Computed values

La3Ru2Ge3 [C2/m]
functional: r2SCAN+D3(BJ)
electronic density of states near the Fermi level (within about 0.2 eV): 0.492 states/eV per atom

TaPb2 [Fddd]
functional: r2SCAN-L
remark: doubtful: it includes the strain energy of another functional's geometry
formation enthalpy: 0.31 eV/atom

Lu2AuCu [Pmc2_1]
functional: TM
remark: doubtful: it includes the strain energy of another functional's geometry
formation enthalpy: -0.46 eV/atom

Cs2NaYbI6 [Fm-3m]
functional: r2SCAN meta-GGA
remark: doubtful
hole conductivity effective mass (directional harmonic mean): 1.018 m0

Ti2TaRu3 [Cmmm]
functional: GGA-PBEsol
formation enthalpy: -0.61 eV/atom

NaSr3Pd [I4mm]
functional: HSE06 hybrid DFT
theoretical VBM–CBM gap: 0.00 eV

Co2PtNi [P4/mmm]
functional: r2SCAN meta-GGA
theoretical VBM–CBM gap: 0.00 eV

Co2Fe3Ni2 [R3m]
functional: GGA-PBEsol
V/N: 10.4 A^3/atom

La3FeAl2O9 [Cmmm], uniaxially strained by +0.8% along [010]
functional: r2SCAN meta-GGA
a-axis length: 5.402 Å
cell length b: 16.37 Å
c: 3.828 Å
theoretical density: 6.577 g/cc
average nearest-neighbor distance: 2.046 Å
shortest La–neighbor distance in the first coordination shell: 2.652 Å

NiAg8In5 [Amm2], -0.5% equibiaxial strain in (001)
functional: r2SCAN meta-GGA
electronic density of states near the Fermi level (within about 0.4 eV): 0.324 states/eV per atom
strain energy: 0.365 meV atom⁻¹
average in-plane stress (σxx + σyy)/2 (tensile > 0): -0.677 GPa

W4Ru2CoCu [Amm2]
functional: MGGAC
electronic density of states near the Fermi level (within about 0.2 eV): 0.615 states/eV per atom

C6N12O16 [P2_1/c]
functional: HSE06+D3
theoretical lowest direct band-gap energy E_dir: 4.206 eV

AlB2-type magnesium diboride [P6/mmm]
functional: MACE-MPA-0 (machine-learned potential)
arithmetic mean of the Voigt and Reuss shear moduli: 113.1 GPa
isotropic Young's modulus in the Voigt–Reuss–Hill (VRH) scheme: 274.7 GPa
elastic constant C11: 396.0 GPa
elastic constant C12: 90.71 GPa
elastic constant C13: 39.49 GPa
elastic constant C33: 326.9 GPa
lab value: shear modulus = 115.6 GPa (polycrystal, 295 K, resonant ultrasound spectroscopy), Young's modulus = 385 GPa (single crystal, 60 mN load, inclusion grains in sintered sample, nanoindentation)

Ir8Ni [I4/mmm]
functional: DFT-LDA
electronic density of states near the Fermi level (within about 0.2 eV): 1.089 states/eV per atom

CoAg4Cu5 [P3m1]
functional: MS-PBEl
magnetic moment per atom: 0.18 μB per atom

Nb4Si2BC [P312]
functional: r2SCAN meta-GGA
theoretical density: 6.601 g/cc
average nearest-neighbor distance: 2.332 Å
a-axis length: 5.635 Å
c: 12.37 Å
mean Si-site bond distance (CN = 12): 2.950 Å

Pt5PbP [P4/mmm]
functional: GAM
formation enthalpy: -0.28 eV/atom

ordered Mo0.25W0.75Te2 [Cm]
functional: optB88-vdW
electronic density of states near the Fermi level (within about 0.4 eV): 0.269 states/eV per atom

ordered In0.4Ga0.6As [Imm2], +3% equibiaxial strain in (001)
functional: GW (G₀W₀@HSE06)
theoretical lowest direct band-gap energy E_dir: 0.600 eV
lab value: In0.4Ga0.6As (alloy, F-43m): band gap = 0.9 eV (polycrystal, direct, n-type, extrapolated to 0 K, optical absorption)

Ru8Ni [I4/mmm]
functional: HSE06 hybrid DFT
V/N: 13.0 A^3/atom

CuInSn2O6 [R3], uniaxially strained by +1% along [11-20]
functional: r2SCAN meta-GGA
V/N: 12.5 A^3/atom

SrMg6Al2 [P4/mmm], -0.75% equibiaxial strain in (001)
functional: r2SCAN meta-GGA
V/N: 24.1 A^3/atom

SnSi5N8 [I-4]
functional: GFN1-xTB (tight binding)
effective mass of electrons: 0.91 m0

ScPt2Zn [Fm-3m]
functional: DFT-LDA
V/N: 15.1 A^3/atom

ordered YAuSi0.25Ge0.75 [Cm], +2.4% equibiaxial strain in (010)
functional: vdW-DF3-opt1
electronic density of states near the Fermi level (within about 0.4 eV): 0.429 states/eV per atom

FeCo2Al3 [I4/mmm], I4/mmm order with 67% unlike pairs
functional: GGA-PBEsol
V/N: 11.3 A^3/atom

MgSnSb2 [I-42d]
functional: GGA-PBEsol
formation enthalpy: -0.10 eV/atom

LuAlB2O6 [R-3]
functional: r2SCAN meta-GGA
V/N: 9.5 A^3/atom

Mn4GaSn [Cmmm]
functional: SevenNet-l3i5 (machine-learned potential)
remark: doubtful: it relaxed to a cell whose proportions differ from the given one's by over 8%
V/N: 13.8 A^3/atom

Cr3Co [Pm-3n], uniaxially strained by +1.6% along [001]
functional: mBEEF
electronic density of states near the Fermi level (within about 0.2 eV): 0.902 states/eV per atom
degree of spin polarisation around EF: 0.98 %
maximum site-projected spin moment: 1.345 Bohr magnetons

Ag2NiAl3 [P3m1]
functional: WC
remark: doubtful
electronic density of states near the Fermi level (within about 0.2 eV): 0.361 states/eV per atom

BeHg3SeTe3 [Amm2], at 1 GPa
functional: HSE06 hybrid DFT
theoretical VBM–CBM gap: 0.57 eV